HSE06 run on MgNb2O6 (space group C2/m, #12) finished: calculated E_gap = 5.5 eV; vs measured: MgNb2O6 (Pbcn): optical gap 4.2 eV (single crystal, 15 K, optical absorption edge)
evGW0@r2SCAN run on S2W (space group P63/mmc, #194), in the WSe2 lattice finished: calculated E_g^dir = 1.939 eV; vs measured: unstrained S2W (P63/mmc): smallest direct gap 1.97 eV (spectroscopic ellipsometry)
PET-OMat-S (machine-learned potential) run on Ag2AsPSr2 (space group P-6m2, #187) finished: C44 = 26.91 GPa, VRH Poisson's ratio = 0.248, polycrystalline P-wave velocity = 4.137 km s⁻¹, polycrystalline transverse sound velocity = 2.394 km s⁻¹, Debye temperature from elastic constants = 271.8 K
PBEsol run on BiCdCl6Cs (space group P312, #149), in the TlCdBiCl6 lattice (remark: without LO-TO splitting) finished: maximum zone-center phonon frequency (no LO-TO splitting) = 260 1/cm
HSE06 run on Al6AsP5 (space group C222, #21), +0.8% uniaxial deformation along [010] finished: calculated E_gap = 2.2 eV
PBEsol run on CaCo2Ge2Y (space group P-3m1, #164) finished: C33 = 76.78 GPa, C44 = 45.97 GPa, VRH Poisson's ratio = 0.324, polycrystalline P-wave velocity = 4.684 km s⁻¹, polycrystalline transverse sound velocity = 2.389 km s⁻¹, Debye temperature from elastic constants = 303.2 K
OFR2 run on NiPt3Ta6 (space group Amm2, #38) (remark: doubtful: it includes the strain energy of another functional's geometry) finished: ΔE_mix vs. I4/mmm Ta3Ni2 and I4/mmm Ta3Pt2 = 1.427 meV/atom
MACE-MPA-0 (machine-learned potential) run on B8Mn3W (space group Fmmm, #69) (remark: doubtful: the cell and its end members may not have kept one structure) finished: ΔE_mix vs. P6/mmm MnB2 and P6/mmm WB2 = -1.012 meV/atom